| Crystal | Symmetry | Theory | Average volume per atom [Å³/atom] | expt. |
|---|---|---|---|---|
| CuBiS<sub>2</sub> | Pnma, No. 62 | PET-OMat-S (machine-learned potential) | 22.4 | volume = 21.81 Å³/atom (diffraction) |
| BaSr<sub>2</sub>Ti<sub>3</sub>O<sub>9</sub> | P-3m1, No. 164 | DFT (r2SCAN) | 12.2 | - |
| TaNbTe8 | P422 | DFT (PBE) | 31.2 | - |
| RePtS2Te2 | Imm2 | DFT (PBEsol) | 23.1 | - |
| wolframite InTaO<sub>4</sub> | - | DFT (r2SCAN) | 12.1 | volume = 11.98 Å³/atom (diffraction) |
| Cd<sub>4</sub>S<sub>3</sub>Te | R-3m, No. 166 | DFT (PBEsol) | 21.4 | - |
| Ti<sub>2</sub>OS<sub>2</sub> | P-6m2, No. 187 | DFT (PBEsol) | 15.1 | - |
| InAlPAs | R3m, No. 160 | GFN1-xTB (tight binding) | 23.7 | - |
| InGa<sub>3</sub>Al<sub>4</sub>O<sub>12</sub> | R3, No. 146 | MACE-MPA-0 (machine-learned potential) | 9.6 | - |
| beta-MoSi<sub>2</sub> | - | PET-OMAD-S (machine-learned potential) | 13.2 | MoSi2 (I4/mmm): volume = 13.42 Å³/atom (diffraction) |
| ZnTlAlO<sub>4</sub> | R3m, No. 160 | DFT (PBE) | 12.2 | - |
| SnSiGeO6 | P1 | DFT (r2SCAN) | 14.4 | - |